Computed values

## Sr2MnCoO6 in P4/mmm, tetragonal, -3% uniaxial strain along [110]
PBEsol results
DOS within ~0.2 eV of E_F: 0.640 states/eV per atom
near-E_F spin polarization: 2.05 %
maximum local spin moment: 2.164 Bohr magnetons
energy difference ΔE with respect to the unstrained lattice: 6.459 meV atom⁻¹
stress along the uniaxial loading direction (positive for tension): -6.433 GPa

## TiNiCu in I4mm, tetragonal, +2% uniaxial strain along [110], other dimensions held
LDA results
DOS within ~0.2 eV of E_F: 0.483 states/eV per atom
average Fermi velocity: 3.514 10⁵ m/s
energy difference ΔE with respect to the unstrained lattice: 5.006 meV atom⁻¹
stress along the uniaxial loading direction (positive for tension): 6.699 GPa

## In2PSb in R-3m
PBEsol results
DOS within ~0.2 eV of E_F: 0.468 states/eV per atom
average Fermi velocity: 8.108 10⁵ m/s

## Ta2VC3 in P-6, hexagonal, on the lattice of Ta2VN3
vdW-DF-cx results
DOS within ~0.2 eV of E_F: 0.619 states/eV per atom

## MgAg2Au in Fm-3m, cubic
PBEsol results
DOS within ~0.2 eV of E_F: 0.290 states/eV per atom
average Fermi velocity: 12.54 10⁵ m/s

## TiWN2 in P-6m2, at 4 GPa
PBEsol results
remark: doubtful: the average over energy may be far from the value at the Fermi level itself, and can even change the other way
DOS within ~0.2 eV of E_F: 0.469 states/eV per atom

## hexagonal WC in P-6m2
PBEsol results
DOS within ~0.2 eV of E_F: 0.145 states/eV per atom
VRH shear modulus G: 295.3 GPa
Young's modulus (Voigt–Reuss–Hill average): 714.4 GPa
elastic modulus C11: 736.1 GPa
elastic modulus C12: 244.7 GPa
elastic modulus C13: 190.0 GPa
experiment: shear modulus = 280 GPa, Young's modulus = 706 GPa (hexagonal), C11 = 720 GPa (single crystal), C12 = 254 GPa (single crystal), C13 = 267 GPa (single crystal)

## Y2Fe2AlSb in Amm2, orthorhombic
RPBE results
DOS within ~0.2 eV of E_F: 0.982 states/eV per atom
near-E_F spin polarization: -9.41 %
maximum local spin moment: 1.931 Bohr magnetons

## NbMoN2 in Pmm2
r2SCAN+rVV10 results
DOS within ~0.2 eV of E_F: 0.379 states/eV per atom

## In2Ga3Sb5 in R3m
r2SCAN+rVV10 results
DOS within ~0.2 eV of E_F: 0.023 states/eV per atom

## Hf3TaS6Se2, sheet, +1.5% biaxial strain in its plane
PBEsol results
DOS within ~0.2 eV of E_F: 0.311 states/eV per atom
energy difference ΔE with respect to the unstrained lattice: 4.546 meV atom⁻¹
mean normal membrane stress (tension positive): 1.399 N/m

## WReS2Se2, sheet
rSCAN results
DOS within ~0.2 eV of E_F: 0.430 states/eV per atom

## YInGa2N4 in Pmmm, at 5 GPa
PW91 results
remark: doubtful
DOS within ~0.2 eV of E_F: 0.113 states/eV per atom

## CoNi6Cu in P4/mmm, tetragonal, +1.6% uniaxial strain along [001]
optB88-vdW results
DOS within ~0.2 eV of E_F: 1.179 states/eV per atom
near-E_F spin polarization: -71.57 %
maximum local spin moment: 1.674 Bohr magnetons

## CrFeI4 in Cm, monoclinic
vdW-DF2 results
DOS within ~0.2 eV of E_F: 0.891 states/eV per atom
near-E_F spin polarization: -49.94 %
maximum local spin moment: 4.061 Bohr magnetons

## CoCu3 in R-3m, rhombohedral
AM05 results
DOS within ~0.2 eV of E_F: 0.693 states/eV per atom
average Fermi velocity: 4.184 10⁵ m/s
near-E_F spin polarization: -52.19 %
maximum local spin moment: 1.476 Bohr magnetons

## MoPtSe4 in Cmmm, orthorhombic
WC results
DOS within ~0.2 eV of E_F: 0.832 states/eV per atom
near-E_F spin polarization: -4.29 %
maximum local spin moment: 0.503 Bohr magnetons

## InLiSe in P4/mmm
PBE results
DOS within ~0.2 eV of E_F: 0.364 states/eV per atom
VRH shear modulus G: 11.97 GPa
Young's modulus (Voigt–Reuss–Hill average): 30.82 GPa
elastic modulus C11: 48.20 GPa
elastic modulus C12: 13.49 GPa
elastic modulus C13: -1.07 GPa

## alpha-Sn in Fd-3m
LDA+SOC results
DOS within ~0.2 eV of E_F: 0.082 states/eV per atom

## AuIn2Sb2 in P-1, triclinic, -0.75% biaxial strain in the (001) plane
WC results
DOS within ~0.2 eV of E_F: 0.393 states/eV per atom

## MoAg in Pmma, orthorhombic
PBE+rVV10L results
DOS within ~0.2 eV of E_F: 0.828 states/eV per atom
average Fermi velocity: 3.828 10⁵ m/s

## beta-FeB, spins ferromagnetic
r²SCAN results
DOS within ~0.2 eV of E_F: 0.568 states/eV per atom
near-E_F spin polarization: -42.81 %
maximum local spin moment: 2.088 Bohr magnetons
experiment: FeB (Pnma): ordered moment = 1.1 μB (for Fe, 4 K, magnetisation)

## ZrTi3Si4 in Pmm2, orthorhombic
PBE results
DOS within ~0.2 eV of E_F: 0.494 states/eV per atom

## In4S3Te3 in C2/m, monoclinic, +2% biaxial strain in the (100) plane, other dimensions held
r2SCAN+rVV10 results
DOS within ~0.2 eV of E_F: 0.098 states/eV per atom
energy difference ΔE with respect to the unstrained lattice: 7.726 meV atom⁻¹
half-trace of the in-plane stress tensor (compression negative): 2.144 GPa